Benchmark for Ti3GaO (Cmcm)

Band gap. Calculations give 0.00 eV with DFT (PBEsol), 0.00 eV with DFT (r2SCAN), 0.00 eV with hybrid DFT (HSE06), 0.00 eV with DFT (LDA), 0.00 eV with SG4, 0.00 eV with r2SCAN+rVV10 and 0.00 eV with PBEsol+DMFT. Measurements give 0 eV (metallic, no gap).